Simulation summary

- AlCu in No. 187, (11-20) slab, 4.1 Å slab: LDA density of states within about 0.2 eV of the Fermi level 0.436 states/eV per atom
- BaGe3 in No. 194, (10-11) slab, 11.5 Å slab: PBEsol work function 3.63 eV
- ordered In0.5Ga0.5P in No. 8: PET-MAD-S 1.6 (machine-learned potential) volume 22.9 Å³/atom
- LiPd, slab model of the (11-20) surface, around 10 angstroms thick, outermost lithium swapped out for cadmium: r²SCAN work function 4.26 eV
- Sn6SiGeO16 in No. 71: HSE06 (remark: doubtful: it includes the strain energy of another functional's geometry) energy of mixing from Sn3GeO8 and Sn3SiO8 in the Cmmm structure 2.255 meV/atom
- K2SbNbO6 in No. 38, N on the O site (next to 2 Nb), N doping level: 8.33%: PBEsol (remark: doubtful) largest spin moment on one atom 0.479 μB
- fcc nickel, (111) slab, 4.1 Å slab: PBEsol density of states within about 0.2 eV of the Fermi level 2.000 states/eV per atom, spin polarisation near the Fermi level -81.27 %, largest spin moment on one atom 0.708 μB
- ordered MoS1.5Se0.5 in No. 6, atomically thin sheet, number of layers: 1: r²SCAN (remark: doubtful) hole mass (harmonic mean over directions) 3.149 m_e
- zincblende Si0.5Ge0.5 in No. 216, Mn on the Si site, 1/16 substitution: r²SCAN lattice constant a 5.557 Å, mean distance from the doped site to its 4 nearest neighbours 2.470 Å, change in volume per atom 0.723 %
- NaCuAs in No. 194, neutral missing As atom, 24-atom supercell, elemental reference states: PET-MAD-S 1.6 (machine-learned potential) defect formation energy 1.94 eV
- NbSiC2 in P3m1, Sc substituting for Nb (site 2 of 2), 1 in 8: PBE density of states within about 0.4 eV of the Fermi level 0.327 states/eV per atom
- In2Al3As4Sb in R3m, neutral In vacancy (next to 3 As and 1 Sb), 30-atom cell, from the pure elements: PBEsol defect formation energy 2.95 eV
- Ag12Sn3Sb in No. 25, neutral missing Sn atom (site 1 of 3), 32-atom supercell: r²SCAN density of states within about 0.4 eV of the Fermi level 0.274 states/eV per atom
- Mg14SiGeN12 in I222: BLYP mean electron mass 0.22 m_e
- ordered Sn0.25Ge0.75 in No. 115, neutral missing Sn atom, 32-atom supercell: PBE mean outward shift of the defect site's first shell of neighbours -0.444 Å, largest shift of a host atom 0.533 Å
- Al2AsBi in No. 160, (11-20) slab, 8.4 Å slab: HSE06 electron affinity 3.79 eV
- Ga3Al2P3As2 in No. 8: HSE06 calculated widest gap near the Fermi level 2.146 eV, calculated gap between filled and empty levels 2.146 eV
- Si3Ge2Sn in No. 44: PBEsol (remark: doubtful: the gap is so narrow that the bands may be inverted) hole mass (harmonic mean over directions) 0.121 m_e
- Au3In in No. 59, (100) slab, 9.4 Å slab: PBEsol+D3(BJ) work function 4.92 eV
- ordered InSb0.5As0.5 in No. 115: PBE+D4 volume 31.7 Å³/atom
- InGa3N2As2 in Pm: SevenNet-l3i5 (machine-learned potential) longitudinal speed of sound in a polycrystal 4.335 km/s, transverse speed of sound in a polycrystal 2.202 km/s, elastic Debye temperature 279.4 K
- indium monobromide in No. 63, S on the Br site, S doping level: 25%: PBEsol calculated widest gap near the Fermi level 0.351 eV, calculated gap between filled and empty levels 0.000 eV; vs expt.: undoped InBr (Cmcm): band gap 2.13 eV (single crystal, 2 K, wavelength-modulated absorption)
- HfZr2SnS8 in No. 8, atomically thin sheet, N = 2 layers: PBE+D3(BJ) (remark: doubtful: differences from other cells or methods may come from unequal k-meshes, smearings or other settings) hole mass (harmonic mean over directions) 0.356 m_e
- Si4GeC3 in No. 215: PBEsol energy of formation 0.19 eV/atom
- Mg2SiGeO6 in No. 1: PBEsol volume 10.1 Å³/atom
- rocksalt zinc(II) oxide: PBE mean electronic relative permittivity 5.549, long-wavelength refractive index (mean over directions) 2.356, birefringence (extraordinary less ordinary index) 0.000; vs expt.: ZnO (P63mc): electronic permittivity 3.7 (optical frequencies); ZnO (phase not stated): refractive index 2.01 (at 589 nm, hexagonal); ZnO (zincite, P63mc): size of the birefringence 0.016 (at 589 nm, uniaxial positive)
- β-MgCl2 in P-3m1, sheet, 4 layers: LDA ionization energy 8.37 eV
- Bi4PO4Cl in No. 12: MACE-MPA-0+D3(BJ) (machine-learned potential) (remark: without LO-TO splitting) top optical phonon 507 cm-1
- Ag5CuGe2 in Pmm2, Zn substituting for Ge (site 1 of 2), 25% Zn: PBEsol lattice constant a 4.549 Å, lattice constant b 5.699 Å, lattice constant c 4.896 Å, mean distance from the doped site to its 12 nearest neighbours 2.790 Å, change in volume per atom -1.373 %
- SnGe2CSi8 in No. 8: LDA density of states within about 0.4 eV of the Fermi level 0.106 states/eV per atom
- AuCu I, (110) slab, 12.3 Å slab: LDA work function 5.26 eV
- sulvanite-type copper vanadium selenide, As on the Se site, As doping level: 6.25%: r²SCAN lattice constant a 5.586 Å, mean distance from the doped site to its 4 nearest neighbours 2.365 Å, change in volume per atom 0.025 %